DFT results

PBE+D3(BJ) predicts that MoSTe (Cm, #8) has a heat of formation of -0.6 eV atom⁻¹.
DFT-PBEsol gives neutral antisite lanthanum on the yttrium sublattice (La<sub>Y</sub>) in LaYAl<sub>2</sub>O<sub>6</sub> (R32, #155) (40-atom cell, from the pure elements) a ΔE<sub>f</sub> of 0.0 eV.
DFT-r2SCAN gives a neutral Si-on-Ti antisite (8-fold site) in Ti5Si3 (P63/mcm) (32-atom cell, Si-rich) (remark: doubtful: it includes the strain energy of another functional's geometry) a ΔE<sub>f</sub> of 0.5 eV.
DFT (LDA) predicts that HfZrW<sub>2</sub>O<sub>10</sub> (P1, #1) has a CBM effective mass of 1.23 m_e.
PBE+D3(BJ) predicts that a nanosheet of ordered In<sub>0.5</sub>Ga<sub>0.5</sub>Se (Cm, #8) (1 layer) has a cleavage energy of 0.3 J/m².
DFT (LDA) predicts that the (110) face of Na<sub>4</sub>H<sub>3</sub>F (P4/mmm, #123) (4.8 Å film) (remark: doubtful: it includes the strain energy of another functional's geometry) has a surface formation energy of 0.4 J/m².
LDA+SOC gives a nanosheet of 4H-niobium diselenide (4 layers) an average DOS within approximately ±0.2 eV of the Fermi level of 0.926 states/eV per atom.
PBEsol+D3 gives a neutral native cadmium interstitial (Cd<sub>i</sub>) in ordered Cd<sub>0.25</sub>Hg<sub>0.75</sub>Se (P-42m, #111) (under -0.5% of biaxial strain in the (001) plane, 32-atom cell, from the pure elements) (remark: doubtful: it includes the strain energy of another functional's geometry) a ΔE<sub>f</sub> of 1.0 eV.
DFT-PBE gives C substituting for N (next to 3 Si) in Hf3Si3N8 (R3) (1 in 16) a M<sub>tot</sub> per cell of 1 μ_B and a highest spin magnetic moment among all atomic sites of 0.827 μ_B.
MACE-MPA-0 (machine-learned potential) predicts that the (001) surface of PdNiSi2 (P21/m) (5.9 Å film) has a surface formation energy of 1.5 J/m².
DFT-PBE gives Rh (rhodium) a volume of 14 A^3/atom. In the lab, it shows a volume of 13.75 Å³/atom (diffraction).
DFT-r2SCAN predicts that the (111) face of Ca<sub>2</sub>OsH<sub>6</sub> (Fm-3m, #225) (8.3 Å film) has an ionisation energy of 3.9 eV.
DFT-PBE predicts that the (001) surface of NiAs2 (C2/c) (10.5 Å film) has a vacuum work function of 4.8 eV.
HSE06@PBE predicts that the (001) surface of wulfenite (PbMoO4) (I41/a) (6.2 Å film) has a calculated energy band gap of 4.6 eV.
DFT-PBEsol predicts that the neutral selenium vacancy (V<sub>Se</sub>) in Bi<sub>2</sub>O<sub>2</sub>Se (bismuth oxyselenide) (I4/mmm, #139) (25-atom cell, from the pure elements) has a ΔE<sub>f</sub> of 2.7 eV.
MACE-MPA-0 (machine-learned potential) predicts that the (010) surface of In2GaAl2As5 (Cm) (4.1 Å film) has a surface formation energy of 0.5 J/m².
DFT-PBE gives Nb<sub>3</sub>Te<sub>4</sub> (P6<sub>3</sub>/m, #176) a lattice parameter along the a axis of 10.82 Å, a unit-cell parameter c of 3.657 Å, a D<sub>calc</sub> of 7.067 g/cm^3, a mean NN distance of 2.819 Å and a minimum interatomic distance of 2.803 Å. Measurements on Nb3Te4 (P63/m) find a = 10.671, c = 3.647 Å (X-ray powder diffraction).
DFT-PBEsol predicts that the (110) face of L10 titanium aluminide (12.0 Å film) (remark: doubtful: it includes the strain energy of another functional's geometry) has a surface formation energy of 1.8 J/m².
DFT-PBEsol predicts that Li<sub>2</sub>Fe<sub>2</sub>CS (P4mm, #99) (remark: doubtful) has an average DOS within approximately ±0.4 eV of the Fermi level of 0.478 states/eV per atom.
DFT-PBE predicts that the (11-20) face of Sn<sub>2</sub>SiGe<sub>3</sub> (P3m1, #156) (6.4 Å film, hydrogen-capped) has an ionisation energy of 4.7 eV.
DFT (LDA) gives Zn8SeS6O (F-43m) a calculated energy band gap of 0.5 eV.
PET-OMat-S (machine-learned potential) predicts that the neutral indium vacancy (V<sub>In</sub>) in ordered InP<sub>0.5</sub>As<sub>0.5</sub> (P-4m2, #115) (32-atom cell, from the pure elements) has a ΔE<sub>f</sub> of 3.5 eV.
PBE+U predicts that the (11-20) face of delafossite YCuO<sub>2</sub> (R-3m, #166) (5.3 Å film) (remark: doubtful: it includes the strain energy of another functional's geometry) has a surface formation energy of 1.1 J/m².
DFT-PBEsol predicts that a neutral Ta vacancy (site 2 of 2) in Ta3NbSi4C8 (I-4m2) (32-atom cell, from the pure elements) has a ΔE<sub>f</sub> of 3.2 eV.
r2SCAN+SOC gives the (100) face of Mg<sub>3</sub>Zn<sub>2</sub>HgO<sub>6</sub> (C2, #5) (4.9 Å film) a calculated energy band gap of 1.8 eV.
DFT (LDA) gives Ge<sub>3</sub>Sc<sub>6</sub>Sb<sub>6</sub>As<sub>2</sub>Te<sub>19</sub> (P31m, #157) (middle pair) a pair association energy (negative favors association) of 0.029 eV.
HSE06@PBE gives the (110) face of HfSiO<sub>4</sub> (hafnium silicate) (I4<sub>1</sub>/amd, #141) (11.6 Å film) a calculated energy band gap of 6.4 eV. Experimentally, bulk HfSiO4 (amorphous) has a band gap of 6.0 eV.
DFT-PBEsol predicts that L12 Pd<sub>3</sub>Pt has a volume of 15 A^3/atom.
DFT-PBEsol predicts that CaMg<sub>3</sub>Se<sub>4</sub> (Pm-3m, #221) has a one-third of the trace of the high-frequency dielectric tensor of 6.671, a polarization-averaged long-wavelength refractive index of 2.583 and a Δn (n<sub>e</sub> − n<sub>o</sub>) of 0.000.
DFT-PBE predicts that the (010) face of orthorhombic iron tetraboride (5.3 Å film) has an average DOS within approximately ±0.2 eV of the Fermi level of 0.386 states/eV per atom, a degree of spin polarisation around E<sub>F</sub> of -42.41 % and a highest spin magnetic moment among all atomic sites of 0.814 μ_B.
MACE-MPA-0 (machine-learned potential) predicts that the (010) surface of Mg4CdO5 (Immm) (6.5 Å film) has a surface formation energy of 0.6 J/m².
DFT-PBEsol gives a film with its surfaces parallel to the (001) planes of TiRuGe (about 12 Å thick (on the ordered crystal's own axes), with Si for the outermost Ti) a mean NN distance of 2.544 Å, a distance between the outermost atomic planes of 10.10 Å and a distance from a substituted site to the nearest host atom in the film of 2.428 Å.